Calculated properties

Crystal	Space group	Theory	Remark	Result	observed
Al$_4$CO$_4$	No. 36	GGA-PBEsol	-	formation energy -2.33 eV/atom	formation enthalpy = -2303 kJ/mol (powder, 298.15 K, vapour pressure measurements)
SnCu$_4$Mg$_3$	No. 139	SOGGA	without LO-TO splitting	highest zone-center phonon 304 cm-1	-